Calculated properties

HSE06 hybrid DFT run on Ga5AlN6 (P31m) finished: computed direct band gap = 3.592 eV
WC run on orthorhombic Li2NaSb (Amm2, No. 38) finished: computed direct band gap = 0.402 eV
HSE06 hybrid DFT run on trigonal Ga2B4As3Sb3 (P3m1, No. 156) finished: computed direct band gap = 0.908 eV, reciprocal of the direction-averaged inverse hole effective mass = 0.217 mₑ
HSE06 hybrid DFT run on orthorhombic InRbSe (Cmcm, No. 63), -1% uniaxial strain along [010] (remark: doubtful: the run may have ended in a false, metastable or unconverged electronic or spin state) finished: computed direct band gap = 0.451 eV, strain-induced change in total energy = 0.430 meV/atom, σ_uniaxial (tensile > 0) = -0.058 GPa
TASK run on rhombohedral BiAs3S2Te4 (R3m, No. 160), on the lattice of BiSb3S2Te4 finished: computed direct band gap = 0.501 eV
mBJ run on orthorhombic TiSi2C3 (Pmm2, No. 25) finished: computed direct band gap = 2.040 eV
GW (G0W0@r²SCAN) run on triclinic AlTlZnSe3Te (P1, No. 1), -1.5% biaxial strain in the (001) plane, other dimensions held finished: computed direct band gap = 1.465 eV
DFT-LDA run on orthorhombic Ga2In2P3As (Cmm2, No. 35) finished: computed direct band gap = 0.618 eV
HSE06 hybrid DFT run on rhombohedral ZnCd3SeTe3 (R3m, No. 160), -0.75% biaxial strain in the (10-10) plane finished: computed direct band gap = 1.271 eV, strain-induced change in total energy = 0.813 meV/atom, direction-averaged in-plane stress σ_ip (positive for tension) = -0.542 GPa
HSE06 hybrid DFT run on GaAl2N3 (P63mc), +0.5% biaxial strain in the (0001) plane finished: computed direct band gap = 4.553 eV [experiment: GaAl2N3 (alloy, P63mc): band gap 4.87 eV (film, optical transmittance and reflectance)]
TASK run on orthorhombic Cd2Hg2SeTe3 (Amm2, No. 38) finished: computed direct band gap = 0.417 eV
r2SCAN meta-GGA run on orthorhombic ordered Si0.5Ge0.5Cl2 (Pmn21, No. 31), +2% biaxial strain in the (100) plane finished: computed direct band gap = 2.292 eV